Se2 Ti1 (P42/nmc, No. 137), pressure: 2 GPa by GGA-PBE → atomic volume 21.0 A^3/atom [lab value: Se2 Ti1 (P-3m1) at ambient pressure: volume 21.60 Å³/atom (diffraction)]
Ge1 Si1 (P3m1, No. 156) by GFN1-xTB (tight binding) → atomic volume 23.1 A^3/atom
TaTiRu2Co2 (Imm2) by r²SCAN → atomic volume 13.7 A^3/atom
YScV2O6 (P-3m1) by MACE-MPA-0 (machine-learned potential) → atomic volume 12.4 A^3/atom
alpha-CsSb (P212121, No. 19) by r²SCAN → atomic volume 48.4 A^3/atom [lab value: volume 46.16 Å³/atom (diffraction)]
chalcopyrite CuInS2 by r²SCAN → atomic volume 21.2 A^3/atom [lab value: volume 21.04 Å³/atom (diffraction)]
Al2 Nb1 Ru3 (Cmmm, No. 65), +3.6% [001] uniaxial strain by GGA-PBEsol → atomic volume 14.2 A^3/atom
Pt3 Sn2 Zn3 (Pmm2, No. 25), +1% [100] uniaxial strain by GGA-PBEsol → atomic volume 16.4 A^3/atom
α-Ti (P63/mmc), -1.6% biaxial strain in the (0001) plane by EAM (force field) → atomic volume 17.5 A^3/atom [lab value: unstrained Ti (P63/mmc): volume 17.66 Å³/atom (diffraction)]
Ge2Ga2Te5 (P-3m1), at 3 GPa by rVV10 → atomic volume 26.6 A^3/atom
Mg1 O2 Zn1 (P3m1, No. 156), P3m1 site ordering, fraction of unlike pairs = 17% by GGA-PBE → atomic volume 12.4 A^3/atom
AlTaO4 (P-4m2) by GGA-PBE → atomic volume 10.0 A^3/atom [lab value: AlTaO4 (C2/m): volume 11.73 Å³/atom (diffraction)]
ScNb3 (P2/m), -2% uniaxial strain along [100] by GGA-PBEsol → atomic volume 18.3 A^3/atom
Y2STe2 (P-6m2) by MACE-MPA-0 (machine-learned potential) → atomic volume 34.8 A^3/atom
As2 Cr1 Fe1 (P-3m1, No. 164), (0001) in-plane biaxial strain of +1.5% by MACE-MPA-0 (machine-learned potential) (remark: doubtful: it relaxed to a cell whose proportions differ from the given one's by over 8%) → atomic volume 15.2 A^3/atom
Cd8 Se3 Te5 (Pm, No. 6), -3.6% [010] uniaxial strain by LDA → atomic volume 30.5 A^3/atom